Calculated properties

ZnNi<sub>2</sub>ZrO<sub>5</sub> (Pc) by r2SCAN+U => V/N 11 Å^3/atom
ScAs<sub>3</sub>Se<sub>6</sub> (P-6) by r2SCAN+rVV10 => V/N 30 Å^3/atom
NiZn2Al (P3m1) by r²SCAN => V/N 14 Å^3/atom
Ag2CuSbO4 (P21/c) by r2SCAN+rVV10 => V/N 12 Å^3/atom
Al<sub>2</sub>WO<sub>6</sub> (P-31m) by r2SCANh => V/N 9 Å^3/atom
orthorhombic ReO<sub>2</sub> by r2SCAN+rVV10 => V/N 10 Å^3/atom [lab value: volume = 10.41 Å³/atom (diffraction)]
FePd<sub>6</sub>Sn (Fm-3m) by r²SCAN => V/N 15 Å^3/atom
Bi<sub>2</sub>SnTe<sub>5</sub> (Pm) by r2SCAN+rVV10 => V/N 34 Å^3/atom
BaLaTaO5 (P212121), no spin by r²SCAN => V/N 15 Å^3/atom
BaMn<sub>2</sub>Cu<sub>3</sub>GeAs<sub>2</sub> (P4mm) by r²SCAN => V/N 18 Å^3/atom
ZnTaN2 (Cmcm) by r²SCAN => V/N 13 Å^3/atom
GeV2Se5 (C2/m) by r2SCAN+rVV10 => V/N 22 Å^3/atom